We ran r2SCAN on C3NbTaTi [I4mm] (-1% uniaxial strain along [110]) and found that its density of states within about 0.2 eV of the Fermi level is 0.316 states/eV per atom, its energy relative to the unstrained cell is 2.268 meV/atom and its uniaxial stress, positive in tension is -6.515 GPa.

We ran PBEsol+U on CdFeC2O6 [R-3] (on the lattice of CaCdC2O6) and found that its largest spin moment on one atom is 3.789 μB.

When AgInRe2 [P4/mmm] is calculated with r2SCAN+rVV10, the density of states within about 0.2 eV of the Fermi level is 1.012 states/eV per atom and the mean Fermi velocity is 4.223 10⁵ m/s.

When a sheet of Sn2GeTe6 is calculated with PBE, the density of states within about 0.2 eV of the Fermi level is 0.703 states/eV per atom and the mean in-plane Young's modulus of the sheet is 20.44 N/m.

When Mg2Bi [Fm-3m] is calculated with PBE, the density of states within about 0.2 eV of the Fermi level is 0.712 states/eV per atom, the mean Fermi velocity is 6.840 10⁵ m/s, the Drude plasma energy (mean over directions) is 5.671 eV and the resistivity times mean free path, ρλ (mean over directions) is 11.11 10⁻¹⁶ Ω m².

When perovskite mercury titanate [R-3c] (+2% uniaxial strain along [1-100]) is calculated with PET-MAD-S 1.6 (machine-learned potential), the volume is 12 Å³ per atom.

We ran MACE-MPA-0 (machine-learned potential) on BaHf3O6 [P4/mmm] and found that its volume is 14 Å³ per atom.

When As2Co2Cs [I4/mmm] is calculated with r2SCAN, the volume is 22 Å³ per atom.

When SrTiGa4 [P6/mmm] is calculated with PBE (remark: doubtful: it includes the strain energy of another functional's geometry), the formation energy is -0.3 eV per atom.

When Fe3Au [Pm-3m] is calculated with PBEsol, the lowest optical phonon at the zone centre (negative if imaginary) is 138.5 cm⁻¹.

In the lab, LaScO3 (Pnma) at ambient pressure shows a band gap of 6.0 eV (onset of optical conductivity). When LaScO3 (lanthanum scandium oxide) [P3m1] (at 2 GPa) is calculated with PBEsol, the calculated band gap is 3.6 eV.

We ran PBE on ClMg2P [P3m1] and found that its elastic constant C33 is 98.13 GPa, its elastic constant C44 is 6.68 GPa, its Poisson's ratio (Hill average) is 0.363, its longitudinal speed of sound in a polycrystal is 5.614 km/s, its transverse speed of sound in a polycrystal is 2.603 km/s and its elastic Debye temperature is 311.4 K.

We ran PET-OMat-S (machine-learned potential) on Co3Pt2Si10 [I4/mmm] (-1.5% biaxial strain in the (100) plane) and found that its energy relative to the unstrained cell is 5.087 meV/atom and its mean in-plane stress, positive in tension is -3.921 GPa.

We ran HSE06@PBE on GeN4PbSi [Pm] (on the lattice of SnGeSiN4) and found that its calculated smallest direct gap is 1.834 eV.

As measured, AlV3 (Pm-3n) has a = 4.83 Å (X-ray powder diffraction). We ran PBE on A15 AlV3 and found that its density is 5.372 g/cm³, its mean distance to the nearest neighbour is 2.475 Å, its lattice constant a is 4.808 Å and its mean distance from the Al site to its 12 nearest neighbours is 2.688 Å.

We ran r2SCAN on hexagonal Na3Sb [P63/mmc] and found that its hole mass (harmonic mean over directions) is 0.348 m_e.

When CoAgCu4 [R-3m] is calculated with MACE-MPA-0 (machine-learned potential) (remark: doubtful: it relaxed to a cell whose proportions differ from the given one's by over 8%), the elastic constant C11 is 51.34 GPa, the elastic constant C12 is 88.15 GPa, the elastic constant C13 is 80.17 GPa, the elastic constant C33 is 112.8 GPa and the elastic constant C44 is 50.98 GPa.

We ran r2SCAN on CdHgSSe [P3m1] (remark: without LO-TO splitting) and found that its highest zone-center phonon frequency is 255 cm⁻¹.

When t-hafnium(IV) oxide is calculated with PBEsol (remark: doubtful), the birefringence (extraordinary less ordinary index) is -0.105.

We ran PW91 on BaO6SnSrZr [F-43m] and found that its volume is 15 Å³ per atom.

We ran LDA on AsBrCd2 [P3m1] and found that its calculated band gap is 0.0 eV.

We ran MEAM (force field) on Ni2Pt [Immm] (-2% uniaxial strain along [100]) and found that its energy relative to the unstrained cell is 4.044 meV/atom and its uniaxial stress, positive in tension is -5.466 GPa.

We ran LDA on MgPbSe2 [P-6m2] (on the lattice of PbCdSe2) (remark: doubtful) and found that its density of states within about 0.2 eV of the Fermi level is 0.323 states/eV per atom.

We ran optB88-vdW on ordered W0.5Mo0.5S0.75Se1.25 [Cm] (+2% biaxial strain in the (100) plane) and found that its hole mass (harmonic mean over directions) is 0.756 m_e.

We ran PBEsol on HfN2Nb [C2/m] (+2.4% uniaxial strain along [100], other dimensions held) and found that its density of states within about 0.2 eV of the Fermi level is 0.348 states/eV per atom.

Measurements on Mg0.5Zn0.5O (alloy, P63mc) find a band gap of 4.5 eV (film). When ordered Mg0.5Zn0.5O [P3m1] (+1.6% biaxial strain in the (0001) plane) is calculated with PW91, the calculated smallest direct gap is 1.609 eV.

When a sheet of PbS is calculated with PBEsol, the calculated band gap is 1.5 eV.

We ran PBE+U on Cu11EuLaMg [Pmc2_1] and found that its lattice constant a is 5.228 Å, its lattice constant b is 10.38 Å and its lattice constant c is 8.226 Å.

When unstrained Cs2PtI6 (Fm-3m) is measured, the optical gap is 1.3 eV (powder, UV-vis-NIR with integrating sphere). We ran HSE06@PBE on Cs2PtI6 [Fm-3m] (-1.2% biaxial strain in the (001) plane) and found that its calculated smallest direct gap is 1.207 eV.

We ran PBE on Nb2O9Pb4 [P-3m1] (at 2 GPa) and found that its hole mass (harmonic mean over directions) is 1.609 m_e.

We ran PBE on TiSiO4 (titanium orthosilicate) [F-43m] (+2.4% shear strain between [110] and [001]) and found that its calculated smallest direct gap is 4.229 eV.

Experimentally, Al (Fm-3m) has a shear modulus of 26 GPa (typical value), a Young's modulus of 69 GPa (293 K), a Poisson's ratio of 0.35 (fcc), a longitudinal speed of sound of 6400 m/s (298 K) and a transverse speed of sound of 3080 m/s (mean value). We ran EAM (force field) on Al (aluminium) and found that its shear modulus (Hill average) is 29.43 GPa, its Young's modulus (Hill average) is 78.43 GPa, its energy relative to the P63/mmc structure is -16.14 meV/atom, its Poisson's ratio (Hill average) is 0.333, its longitudinal speed of sound in a polycrystal is 6.593 km/s and its transverse speed of sound in a polycrystal is 3.303 km/s.